{"compound": "BaHgS₂", "space_group": "Pmc2₁", "method": "r2SCAN+rVV10", "energy of formation [eV per atom]": -1.40}
{"compound": "orthorhombic ZnSiN₂", "space_group": "Pna2₁", "method": "HSEsol", "calculated band gap [eV]": 4.96}
{"compound": "full-Heusler Ru₂VSi", "method": "r2SCAN", "spin moment of V [μB]": 0.92}
{"compound": "CsCl-type HfCo", "method": "r2SCAN+rVV10, corrected for spin-orbit coupling", "energy of formation [eV per atom]": -0.43, "experiment": "formation enthalpy = -0.444 eV per atom (by direct synthesis calorimetry)"}
{"compound": "B2 CoAl", "space_group": "Pm3̄m", "method": "r2SCAN+D4", "spin moment of Co [μB]": 0.56}
{"compound": "CdI2-type MnI₂", "method": "HSE06, corrected for spin-orbit coupling", "calculated band gap [eV]": 3.65, "experiment": "MnI2 (P-3m1): band gap = 4.4 eV (film, 1 layer, scanning tunnelling microscopy and spectroscopy)"}
{"compound": "D022 NbAl₃", "method": "B3LYP", "energy of formation [eV per atom]": -0.54}
{"compound": "chalcopyrite CdSnP2", "space_group": "I-42d", "system": "on the r2SCAN+rVV10 structure", "method": "an optimally tuned hybrid with spin-orbit coupling", "calculated least direct gap [eV]": 1.14, "experiment": "band gap = 1.17 eV"}
{"compound": "AlB2-type UB₂", "method": "revPBE+D3", "volume [Å³ per atom]": 10.6, "experiment": "volume = 11.28 Å³/atom (diffraction)"}
{"compound": "hexagonal ReB₂", "method": "BEEF-vdW", "elastic constant C33 [GPa]": 1008, "elastic constant C44 [GPa]": 260, "elastic constant C66 [GPa]": 241, "experiment": "C33 = 1023 GPa (hexagonal ReB2 type, 295 K, resonant ultrasound spectroscopy), C44 = 269 GPa (hexagonal ReB2 type, 295 K, resonant ultrasound spectroscopy), C66 = 241 GPa (hexagonal ReB2 type, 295 K, resonant ultrasound spectroscopy)"}
{"compound": "Pb₄V₂O₄(Se₂O₅)(SeO₃)₄", "space_group": "Fdd2", "system": "on the HSE06 structure", "method": "DD-RSH-CAM with spin-orbit coupling", "calculated band gap [eV]": 5.22}
{"compound": "CeIn₃", "space_group": "Pm3̄m", "method": "RPBE", "energy of formation [eV per atom]": -0.41, "experiment": "formation enthalpy = -47.88 kcal/mol (AuCu3 type, 298 K, DTA)"}